At the N12 level, Ru3 Si1 Zr2 [R-3m] shows a calculated band gap of 0.00 eV.

According to sX-LDA, Fe4 Ge1 Si3 [Im-3m] has a calculated band gap of 0.00 eV.

At the AM05 level, As1 Nb1 Zr1 [I4/mmm] (biaxially strained by -1.6% in the (001) plane) shows a calculated band gap of 0.00 eV.

At the M11-L level, Ca1 F6 Mg1 Rb2 [Fm-3m] (at 4.5 gigapascals) shows a calculated band gap of 8.12 eV.

According to rev-vdW-DF2, Li5 O5 V1 [C2/m] has a calculated band gap of 1.49 eV.

At the DD-r2SCANH level, Li1 Nb1 O8 Ta2 [Cm] shows a calculated band gap of 4.78 eV.

At the EV93 level, Al6N5P [P31m] (+2.4% biaxial strain in the (0001) plane) shows a calculated band gap of 3.25 eV.

According to HISS, Ga7 N4 P2 Sb1 [R3m] has a calculated band gap of 0.00 eV.

At the vdW-DF-C09 level, Cu7 In1 [Fm-3m] shows a calculated band gap of 0.00 eV.

According to HSEsol+SOC, N2 Sr1 Ta1 [R-3m] has a calculated band gap of 0.00 eV.

At the HSEsol level, Ca1 Ga3 [Pm-3m] shows a calculated band gap of 0.00 eV.

At the DFT (PBEsol) level, Mg2PN3 [Cmc21] shows a calculated band gap of 3.62 eV. As measured, Mg2PN3 (Cmc21) has a band gap of 5.0 eV (powder, diffuse reflectance).